Calculated properties

Within DFT-PBE, ordered Hg$_{0.375}$Zn$_{0.625}$S (space group P3m1) ((0001) in-plane biaxial strain of +3%) is found to have a strain normal to the (0001) plane of -1.953 %.
Within r²SCAN+rVV10, In3GaTe2Se2 (space group P3m1) (-1.5% uniaxial strain along [1-100]) is found to have a volume of 31.0 Å³ per atom.
AuAlH4 (space group Cmmm) (on the lattice of AuGaH4) was studied in DFT-PBE, where its density of states within about 0.2 eV of the Fermi level equals 0.015 states/eV per atom.
PtHfSe$_{4}$ (space group P2/m) (+1.5% uniaxial deformation along [001]) was studied in GW (G₀W₀@PBE), where its computed band gap equals 0.64 eV.
Within DFT-PBE, a two-dimensional crystal of VMoS$_{4}$ is found to have a work function of 5.97 eV.
CoFe$_{7}$ (space group Im$\bar{3}$m) was studied in DFT-PBE, where its volume equals 11.6 Å³ per atom.
Within rVV10, tungsten monophosphide (space group P$\bar{6}$m2) is found to have a volume of 15.0 Å³ per atom. Measurements on WP (Pnma) find a volume of 14.39 Å³/atom (diffraction).
gallium monoarsenide (space group P6$_{3}$/mmc) (at 4 gigapascals) was studied in LDA (VWN)+SOC, where its density of states at the Fermi level equals 0.396 states/eV per atom.
Co$_{5}$Fe$_{3}$Y$_{2}$B$_{2}$ (space group P6/mmm) was studied in DFT-PBE, where its formation energy equals -0.27 eV per atom.
Within DFT-PBE, TBCCO-2201 (space group Cmce) (-2.4% biaxial strain in (001), no Poisson relaxation) is found to have a density of states within about 0.4 eV of the Fermi level of 0.141 states/eV per atom and an energy relative to the unstrained cell of 11.85 meV/atom.
NaAsS$_{2}$ (space group R$\bar{3}$m) (at 4.5 gigapascals) was studied in PBE+D3, where its volume equals 18.7 Å³ per atom. When NaAsS2 (P21/c) at ambient pressure is measured, the volume is 23.00 Å³/atom (diffraction).
NaTiS2 (space group R-3m) was studied in MACE-MPA-0 (machine-learned potential), where its volume equals 18.3 Å³ per atom. Experimentally, it has a volume of 17.87 Å³/atom (diffraction).
Within DFT-PBEsol, manganese monotelluride (space group P6$_{3}$/mmc) (+2% uniaxial deformation along [11$\bar{2}$0]) (remark: not the ground state) is found to have a density of 7.211 g/cm³. Experimentally, unstrained MnTe (hexagonal, P63/mmc) has a density of 6 g/cm³ (298 K).
dilithium peroxide (space group P4$_{2}$/mmc) was studied in MACE-MPA-0 (machine-learned potential), where its volume equals 11.3 Å³ per atom. Measurements on LiO (P63/mmc) find a volume of 8.37 Å³/atom (diffraction).
MnB$_{2}$O$_{4}$ (space group C2/c) was studied in PBE+U, where its largest spin moment on one atom equals 4.640 μB.
CoPdTi$_{2}$Si$_{4}$ (space group Pm) (at 3 gigapascals) was studied in DFT-PBEsol, where its volume equals 13.4 Å³ per atom.